First-principles data

With DD-RSH-CAM, we obtain for BiLuSr₂O₆ [#148] a calculated max. energy gap near E_F of 4.603 eV and a calculated energy separation between the highest filled and lowest empty states of 4.603 eV.
With PBEsol+D3, we obtain for a 2D form of MgCaSbI [#166] (2 layers) an ionisation energy of 5.12 eV.
Calculations on Ni₂PtFe₃(110) surface [#123] (5.5 Å film) with r²SCAN yield a surface energy of 2.32 J m-2.
With GGA-PBEsol, we obtain for Sb₂Te₂SeS [#2] a calculated bandgap energy of 0.00 eV.
Calculations on H substituting for O in corundum-type V2O3 [R-3c] (16.7% H) with rSCAN yield a spin polarisation near the Fermi level of 96.79 %, a total magnetization of the cell of 9 Bohr magnetons and a largest atomic spin magnetic moment of 2.145 Bohr magnetons.
Calculations on a (0001)-oriented slab of Zn₃Au₃Ca (about 10 Å thick (on the ordered crystal's own axes)) with HSE06 yield a work function Φ of 3.25 eV.
Calculations on Mn₂CaC₂ [#70] with r²SCAN yield an electronic DOS in a window of about ±0.4 eV centered on the Fermi energy of 0.461 states/eV per atom, a spin polarisation near the Fermi level of -33.08 % and a largest atomic spin magnetic moment of 1.231 Bohr magnetons.
Calculations on a neutral H interstitial in Ba3Nb4O12 [Im-3m] (38-atom cell) with HSE12 (remark: doubtful: the k-mesh, or the interpolation on it, may be too coarse) yield an electronic DOS in a window of about ±0.4 eV centered on the Fermi energy of 0.166 states/eV per atom.
Calculations on a Zr substitutional on vanadium (Zr_V) in VSiSb [#129] (1 in 8) with GGA-PBEsol yield a substitution energy E_sub of -0.36 eV.
Calculations on a neutral vacant Y site (Va_Y) in Zn₃Rh₂Y [#191] (36-atom cell) with GAM yield an electronic DOS in a window of about ±0.4 eV centered on the Fermi energy of 0.617 states/eV per atom.
With GGA-PBEsol, we obtain for CuNa₂F₄(010) surface [#14] (9.2 Å film) an ionisation energy of 5.43 eV.
Calculations on the (0001) surface of Sc4Ir2Rh [R-3m] (14.6 Å film) with optB88-vdW (remark: doubtful: it includes the strain energy of another functional's geometry) yield a surface energy of 1.36 J m-2.
With r²SCAN, we obtain for K2Li2PbO4 [C2/m] (remark: doubtful) a directionally averaged hole effective mass (harmonic mean) of 2.930 mₑ.
Calculations on HfZr2TiN4 [P4mm] with HSE06 yield an electronic DOS in a window of about ±0.2 eV centered on the Fermi energy of 0.314 states/eV per atom.
As measured, undoped In2O3 (Ia-3) has an optical gap of 3.7 eV (roughly, the onset of strong absorption, above a weak onset, at an unstated temperature). With TM, we obtain for a Cr substitutional on In (Cr_In) (site 1 of 2) in bixbyite In₂O₃ [#206] (1 in 16) a calculated max. energy gap near E_F of 1.008 eV and a calculated energy separation between the highest filled and lowest empty states of 0.218 eV.
Calculations on an Au substitutional on Sn (Au_Sn) in Sn₂Sr₃O₇ [#63] (1 in 4) with HSE06 (remark: doubtful: the cell's symmetry or starting geometry may have kept it from a lower structure) yield a calculated max. energy gap near E_F of 1.228 eV and a calculated energy separation between the highest filled and lowest empty states of 0.000 eV.
Calculations on Sn4S4Se3Te [Cm] with LDA yield a calculated energy separation between the highest filled and lowest empty states of 0.000 eV.
As measured, ZnTa2O6 (Pbcn) has a band gap of 4.36 eV. Calculations on ZnTa2O6 [P42/mnm] with DD-RSH-CAM yield a calculated max. energy gap near E_F of 5.523 eV and a calculated energy separation between the highest filled and lowest empty states of 5.523 eV.
With HSE06, we obtain for Y₆SbTe₃S₂(010) surface [#12] (12.3 Å film) an electronic DOS in a window of about ±0.2 eV centered on the Fermi energy of 0.428 states/eV per atom.
With r²SCAN+D3(BJ), we obtain for a Si substitutional on Al (Si_Al) (site 1 of 5) in Al₅ScN₆ [#156] (1 in 20) (remark: doubtful: it includes the strain energy of another functional's geometry) a substitution energy E_sub of 1.92 eV.
Calculations on Al₂In₂P₃As(112̄0) surface [#156] (10.1 Å film) with HSE06 yield a calculated direct band gap of 2.397 eV.
Calculations on a 2D form of Te₂As₂S [#2] (2 layers) with r²SCAN+D3(BJ) yield a cleavage energy E_cl of 0.32 J m-2.
Calculations on Co₅V₂Ta(100) surface [#139] (9.0 Å film) with HSE06 yield a calculated bandgap energy of 0.00 eV.
Calculations on TlKCl₄(001) surface [#88] (7.5 Å film) with HSE06 yield a calculated bandgap energy of 4.21 eV.